Calculated properties

At the PBEsol, at 300 K with vibrations level, CeLa2O4S in R-3m shows a volume at 300 K with vibrations by PBEsol of 17.06 Å³ per atom.
Experimentally, KMgF3 (Pm-3m) has a volume of 12.67 Å³/atom (diffraction). According to PBEsol, at 300 K with vibrations, perovskite potassium magnesium fluoride has a volume at 300 K with vibrations by PBEsol of 13.03 Å³ per atom.